Computed values

Within GGA-PBE, Al$_3$P$_2$As (space group No. 156) is found to have an atomic volume of 22 Å3/atom. HfZr$_2$N$_3$ (space group No. 164) (uniaxially strained by +0.5% along [11-20]) was studied in GGA-PBE, where its atomic volume equals 12 Å3/atom. Measurements on Ba3ZrRu2O9 (P63/mmc) find a volume of 13.76 Å³/atom (diffraction). Ba$_3$ZrRu$_2$O$_9$ (space group No. 194) was studied in PET-OMAD-S (machine-learned potential), where its atomic volume equals 14 Å3/atom. Within GGA-PBEsol, In$_3$GaAl$_2$Sb$_6$ (space group No. 8) (uniaxially strained by +2.4% along [100]) is found to have an atomic volume of 32 Å3/atom. Within DFT-LDA, AlSb$_2$AsTe$_5$ (space group No. 156) is found to have an atomic volume of 28 Å3/atom. Within GGA-PBEsol, InGaSbAs (space group No. 156) is found to have an atomic volume of 28 Å3/atom. Within r2SCAN meta-GGA, Co$_4$GeSi$_3$ (space group No. 146) (at p = 6 GPa) is found to have an atomic volume of 11 Å3/atom. Within PBE+U, YV$_4$Ag$_3$O$_{12}$ (space group No. 12) is found to have an atomic volume of 11 Å3/atom.